First-principles data

Task: estimate the HSE06 result for In2SiS [I-42d].
Answer: calculated direct band gap 1.23 eV, bandgap calculated with spin–orbit coupling (SOC) 1.22 eV, D_calc 4.43 g/cm³ and energy above the convex hull of competing phases 103 meV per atom

Task: estimate the HSE06 result for AgCd2AlO4 [Pmn21].
Answer: calculated direct band gap 1.94 eV

Q: What does HSE06 give for RbTmBr4 [C2/c] (remark: 4f levels left out)?
A: The calculated direct band gap is 5.44 eV.

Task: estimate the HSE06 result for Cu3Ga3Te4Se2 [C2].
Answer: calculated direct band gap 1.31 eV

Q: What does HSE06 give for AcN [P63mc]?
A: The calculated direct band gap is 1.56 eV and the bandgap calculated with spin–orbit coupling (SOC) is 0.84 eV.

Q: What does HSE06 give for Zn3Al2Te6 [C2]?
A: The calculated direct band gap is 2.26 eV and the bandgap calculated with spin–orbit coupling (SOC) is 2.02 eV.

Q: What does HSE06 give for BiTiNbO6 [P1]?
A: The calculated direct band gap is 3.77 eV and the bandgap calculated with spin–orbit coupling (SOC) is 3.40 eV.

Task: estimate the HSE06 result for LaSnSbO6 [P312].
Answer: calculated direct band gap 5.18 eV and bandgap calculated with spin–orbit coupling (SOC) 5.03 eV

Q: What does HSE06 give for In6WO12 [R-3]?
A: The calculated direct band gap is 3.78 eV, the bandgap calculated with spin–orbit coupling (SOC) is 3.71 eV, the D_calc is 7.58 g/cm³ and the energy above the convex hull of competing phases is 30 meV per atom.

Task: estimate the HSE06 result for MgBe2Te3 [Cc].
Answer: calculated direct band gap 3.11 eV and bandgap calculated with spin–orbit coupling (SOC) 2.48 eV

Task: estimate the HSE06 result for SrMgF4 [Cmc21].
Answer: calculated direct band gap 9.18 eV

Task: estimate the HSE06 result for Fe2WO6 [P42/mnm].
Answer: calculated direct band gap 3.26 eV, D_calc 6.79 g/cm³ and energy above the convex hull of competing phases 34 meV per atom

Q: What does r2SCANh give for TiV2O4 [Fd-3m]?
A: The calculated direct band gap is 1.86 eV, the D_calc is 4.66 g/cm³ and the energy above the convex hull of competing phases is -2 meV per atom.

When BaCu2Se2 (Pnma) is measured, the band gap is 1.8 eV (powder, 295 K, diffuse reflectance) and the band gap is 1.63 eV (diffuse reflectance).
Task: estimate the HSE06 result for BaCu2Se2 [Pnma].
Answer: calculated direct band gap 1.69 eV and bandgap calculated with spin–orbit coupling (SOC) 1.65 eV

Task: estimate the HSE06 result for Ga2SiSe [I-42d].
Answer: calculated direct band gap 1.78 eV, bandgap calculated with spin–orbit coupling (SOC) 1.65 eV, D_calc 4.38 g/cm³ and energy above the convex hull of competing phases 43 meV per atom

Experiment gives MgZn3Te4 (alloy, F-43m) a band gap of 2.4 eV (UV-vis-NIR transmittance).
Q: What does HSE06 give for MgZn3Te4 [I-42m]?
A: The calculated direct band gap is 2.35 eV, the bandgap calculated with spin–orbit coupling (SOC) is 2.05 eV, the D_calc is 5.03 g/cm³ and the energy above the convex hull of competing phases is 11 meV per atom.

Experimentally, NaBC4N4 (Fd-3m) has a density of 1.15 g/cm³ (cubic, single crystal, calculated from X-ray cell).
Q: What does HSE06 give for sodium tetracyanoborate (NaBC4N4) [Fd-3m]?
A: The calculated direct band gap is 8.27 eV, the D_calc is 1.11 g/cm³ and the energy above the convex hull of competing phases is 427 meV per atom.

Task: estimate the HSE06 result for Al2TeSe [P-6m2].
Answer: calculated direct band gap 1.96 eV and bandgap calculated with spin–orbit coupling (SOC) 1.46 eV

Q: What does HSE06 give for Ga2AlTe3 [C2/m]?
A: The calculated direct band gap is 1.80 eV.

Task: estimate the r2SCAN+U result for Ca2VO4 [Pbam].
Answer: calculated direct band gap 1.68 eV

Q: What does HSE06 give for Al2TeSe2 [I41md]?
A: The calculated direct band gap is 3.40 eV.

Q: What does HSE06 give for Sr2LaBiO6 [P21/c]?
A: The calculated direct band gap is 3.87 eV.

In the lab, BaIn2O4 (P21/c) shows a band gap of 2.8 eV (monoclinic, powder, diffuse reflectance).
Task: estimate the HSE06 result for BaIn2O4 [P21/c].
Answer: calculated direct band gap 2.71 eV

In experiments on Bi2Te3 (R-3m), the smallest direct gap is 0.18 eV and the band gap is 0.15 eV (tellurobismuthite).
Q: What does HSE06 give for rhombohedral bismuth telluride?
A: The calculated direct band gap is 0.70 eV and the bandgap calculated with spin–orbit coupling (SOC) is 0.14 eV.

Task: estimate the HSE06 result for PbTi2O6 [Pbcn].
Answer: calculated direct band gap 3.44 eV

Task: estimate the HSE06 result for Na2Cu2ThS4 [C2/m].
Answer: calculated direct band gap 1.85 eV

Q: What does HSE06 give for TlAsO2 [Pbcm]?
A: The calculated direct band gap is 3.48 eV and the bandgap calculated with spin–orbit coupling (SOC) is 3.28 eV.

Task: estimate the HSE06 result for Ho2Ge2O7 [P41212] (remark: 4f levels left out).
Answer: calculated direct band gap 5.77 eV

Q: What does HSE06 give for ZnPSeS2 [C2/m]?
A: The calculated direct band gap is 3.15 eV and the bandgap calculated with spin–orbit coupling (SOC) is 2.75 eV.

Q: What does r2SCAN+rVV10 give for Tl2CdGeS4 [I-42m]?
A: The calculated direct band gap is 1.19 eV.

Q: What does HSE06 give for calcium metavanadate (CaV2O6) [C2/m]?
A: The calculated direct band gap is 4.65 eV, the D_calc is 2.90 g/cm³ and the energy above the convex hull of competing phases is -32 meV per atom.

Task: estimate the r2SCAN result for HgRh2S4 [Fd-3m].
Answer: calculated direct band gap 0.96 eV